First-principles data

[r2SCAN+rVV10] orthorhombic Sn3CdO4 (tin cadmium oxide) (Amm2, no. 38), on the lattice of Sn3ZnO4: mean distance to the nearest neighbour = 2.162 Å, mean distance from the Cd site to its 4 nearest neighbours = 2.254 Å
[PBEsol] tetragonal Pt-Au-Sn compound Pt4Au3Sn (I4/mmm, no. 139): elastic constant C33 = 246.7 GPa, elastic constant C44 = 65.15 GPa, Poisson's ratio (Hill average) = 0.404, longitudinal speed of sound in a polycrystal = 3.786 km/s, transverse speed of sound in a polycrystal = 1.523 km/s, elastic Debye temperature = 202.5 K
[HSE06] monoclinic RbSc5Te8 (rubidium scandium telluride) (C2/m, no. 12), +2% uniaxial strain along [100]: computed band gap = 1.11 eV
[HSE06] tetragonal MgAg2Sr2O2Se2 (I4/mmm, no. 139): volume = 18.5 Å³/atom
[r2SCAN] tetragonal Fe-Ir compound Fe13Ir3 (P4/mmm, no. 123): formation energy = -0.13 eV/atom
[LDA] PbVS3 (Cmc21), spins ferromagnetic (remark: doubtful: it includes the strain energy of another functional's geometry): formation energy = -0.70 eV/atom
[rVV10] triclinic Ge4H6Cl10Si4 (P-1, no. 2): lowest optical phonon at the zone centre (negative if imaginary) = 34.95 cm⁻¹
[rev-vdW-DF2] 2H-WTe2, -0.75% uniaxial strain along [11-20]: volume = 25.3 Å³/atom
[PBEsol] tetragonal Fe4N3 (iron nitride) (I4/mmm, no. 139), spins alternating (110) planes: density of states within about 0.4 eV of the Fermi level = 1.143 states/eV per atom, spin polarisation near the Fermi level = -15.10 %, largest spin moment on one atom = 2.004 μB, energy relative to the ferromagnetic start = 32.09 meV per Fe atom
[rev-vdW-DF2] SiF4 (C2/c) (remark: doubtful: two programs disagree under rev-vdW-DF2): volume = 14.6 Å³/atom [observed: SiF4 (I-43m): volume 15.83 Å³/atom (diffraction)]
[PBEsol] tetragonal Co-Ir-Zn compound CoIr4Zn (P4/mmm, no. 123), on the lattice of CoPt4Zn (remark: doubtful): magnetocrystalline anisotropy (positive for an easy axis) = 0.262 meV/atom, magnetocrystalline anisotropy per volume (positive for an easy axis) = 3.005 MJ/m³
[PBEsol+DMFT] tetragonal Al4PtNiCo4Ir2Ti4 (I-42m, no. 121), +2% uniaxial strain along [001]: largest lasting moment of a d shell in the paramagnet = 0.698 μB, largest instantaneous moment of a d shell = 1.562 μB, mass enhancement of the quasiparticles = 2.101
[r2SCAN] orthorhombic Cs-Au-Bi compound Cs2AuBi (Cmcm, no. 63), +3% biaxial strain in the (100) plane: volume = 46.9 Å³/atom
[vdW-DF2] monoclinic ZrW2S5Te (Cm, no. 8) (remark: doubtful: the gap is so narrow that the bands may be crossed or inverted): computed band gap = 0.13 eV
[PBEsol] tetragonal ordered SrZn1.5Cd2.5 (P-4m2, no. 115): density of states within about 0.2 eV of the Fermi level = 0.540 states/eV per atom
[r2SCAN+rVV10] GeH3BCl5PSi (P21/m), at 1 GPa (remark: doubtful): hole mass (harmonic mean over directions) = 1.767 m_e